First-principles data

According to r2SCAN, PbCs₄O₄ (Cmcm) has a volume of 27.2 Å³ per atom. In experiments on PbCs4O4 (P21/c), the volume is 26.64 Å³/atom (diffraction).

At the PBE level, SrCa2Bi2 (P-3m1) shows a volume of 38.7 Å³ per atom.